Computed values

Calculations on V2MnFe5 (P4/mmm, #123) with r2SCAN yield a crystallographic density D_x of 7.41 g/cm^3, a signed distance to the hull of all other phases (positive above) of 60 meV/atom, an energy of cohesion of 4.54 eV atom⁻¹ and a DOS at the Fermi level of 0.48 per eV per atom.
With r2SCAN, of the electrons alone, at long wavelengths, we obtain for monoclinic tungsten trioxide (P2_1/c, #14) a n_max − n_min of 0.311 and an index of refraction of 2.303. In experiments on it, the size of the birefringence is 0.42 (single crystal, 298 K, maximum birefringence, modified Chaulnes method) and the refractive index is 2.5 (single crystal, 298 K, mean of principal indices, modified Chaulnes method).
With AMSET without the carriers' screening of phonons (r2SCAN's bands fitted to HSE06's, with spin-orbit coupling), we obtain for Ag2HgGeS4 (I-42m, #121) (temperature: 900, bands: hse06, carriers: holes, doping: 19) a p-type carrier mobility at 900 K computed with AMSET of 2 cm2/V·s, an AMSET hole mobility along the second-best axis at 900 K of 2 cm2/V·s, a ratio of POP to total scattering rate for holes in the pristine crystal at T = 900 K of 91 %, a polar optical phonon scattering rate of holes in the pure crystal at 900 K of 503.1 per ps, a hole mobility at p = 10¹⁹ cm⁻³ and 900 K (AMSET) of 2 cm2/V·s and a σ (p = 10¹⁹ cm⁻³, 900 K, AMSET) of 4 S/cm.
With HSE06, we obtain for KBiTiVO6 (Pma2, #28) a computed E_gap of 3.34 eV.
Calculations on CuAu-ordered Ga2AsP (P-4m2) with r2SCAN+rVV10 yield a volume of 21.2 A^3/atom.
Calculations on Li4Ag2BiSb (P-4m2) with r2SCAN+rVV10 yield a rigidity modulus of 22 GPa and a Young's modulus (Y) of 57 GPa.
With optB86b-vdW, we obtain for PoSe3 (P21/m) an E_form of 0.08 eV atom⁻¹.
Calculations on LaPd3O4 (Pm-3n) with r2SCAN yield a volume of 12.9 A^3/atom.
With r2SCAN, we obtain for Be10O7N2 (R3m, #160) (temperature: 300, grain: 20) a r2SCAN Boltzmann-transport lattice thermal conductivity κ_l along the best-conducting direction at room temperature of 146.87 W m⁻¹ K⁻¹, an average LTC at room temperature excluding isotope scattering, from r2SCAN Boltzmann transport calculations of 119.90 W m⁻¹ K⁻¹, a 4-phonon to total scattering rate ratio for heat-carrying modes (phonon BTE, r2SCAN, 300 K) of 4.3 %, a Λ at κ_cum/κ_L = 0.5 (r2SCAN phonon BTE, 300 K) of 52.8 nm, a κ_L along a at room temperature (BTE, r2SCAN) of 146.87 W m⁻¹ K⁻¹ and a κ_L along b at room temperature (r2SCAN, phonon BTE) of 146.87 W m⁻¹ K⁻¹.
With r2SCAN, we obtain for Th5Sb3 (P4/mmm) an E_form of -0.78 eV atom⁻¹.
Calculations on ZrMo6S8 (P1, #1) with r2SCAN yield a volume of 19.0 A^3/atom.
With an index that was given by hand, we obtain for TaIrGe (F-43m) (gap: HSE06, wavelength: 365, period: 100, width: 30, height: 150) (remark: with an index that was given by hand) a wire grid polarizer transmission (365 nm) of 58 %, an index of refraction of the film at 365 nm of 4.01 and an imaginary refractive index k of the film at 365 nm of 2.44.
Calculations on the (401) facet of As2Se3 (arsenic triselenide) (C2/m, #12) with r2SCAN+rVV10 yield a surface formation energy of 0.22 J m⁻².
Calculations on CsIO3 (cesium iodate) (I4cm, #108) with r2SCAN yield a volume of 20.6 A^3/atom. Experimentally, CsIO3 (R3m) has a volume of 20.37 Å³/atom (296 K, diffraction).
Calculations on TiO2 (titanium dioxide) (Pbcn, #60) with r2SCAN yield an E_form of -3.31 eV atom⁻¹. Experimentally, TiO2 (P42/mnm) has a formation enthalpy of -943.9 kJ/mol (298 K, CODATA review of thermochemical data).
With r2SCAN, we obtain for ScHfAl (P63/mmc) a square root of the Fermi-surface average of v_F² of 2.99 10⁵ m/s, an ω_p,a of 2.70 eV, an ω_p,b of 2.70 eV and a Drude plasma frequency for E ∥ c of 3.87 eV.
Calculations on the (100) facet of Cu2Se (copper(I) selenide) (Pca2_1, #29) with r2SCAN+rVV10 yield a surface formation energy of 0.68 J m⁻².
With PBEsol, we obtain for TiAu3 (Pmmn, #59) a volume of 16.5 A^3/atom.
With r2SCAN+D4, we obtain for the (0001) facet of HfTe2 (hafnium ditelluride) (R-3m, #166) a surface formation energy of 0.11 J m⁻².
With r2SCAN+rVV10, we obtain for In7Se2S7 (C2/m, #12) a resistivity–mean free path product of 34.6 10⁻¹⁶ Ω m², a product of bulk resistivity and mean free path along the most favourable axis of 21.2 10⁻¹⁶ Ω m², a ρ_0λ along the worst transport axis of 62.0 10⁻¹⁶ Ω m² and a spin polarization of the current (negative for minority spin) of 0.00 %.
Calculations on NpWO6 (Pc) with r2SCAN+U, with HSE06's ε∞ yield a static dielectric constant of 16.2.
Calculations on In3AlGeSiAs4 (Cm, #8) with r2SCAN+rVV10 yield a rigidity modulus of 36 GPa and a Young's modulus (Y) of 92 GPa.
With r2SCAN, we obtain for Al2GeO5 (C2/c, #15) a rigidity modulus of 138 GPa and a Young's modulus (Y) of 347 GPa.
With Boltzmann equation in the hybrid HSE06, we obtain for LuYO2S (P3m1, #156) (temperature: 300) a κ_l,avg (HSE06, T = 300 K) of 12.3 W m⁻¹ K⁻¹, a lowest principal lattice thermal conductivity (LTC) at room temperature from an HSE06 phonon BTE calculation of 8.39 W m⁻¹ K⁻¹, a ratio of largest to smallest principal lattice thermal conductivity at room temperature from the phonon Boltzmann equation at the HSE06 level of 1.69, a mean ratio of phonon linewidth to phonon frequency at room temperature from the Boltzmann equation with HSE06 force constants of 1.16 % and a coherence (tunnelling) conductivity normalised to total κ_L at room temperature (HSE06 + BTE) of 0.84 %.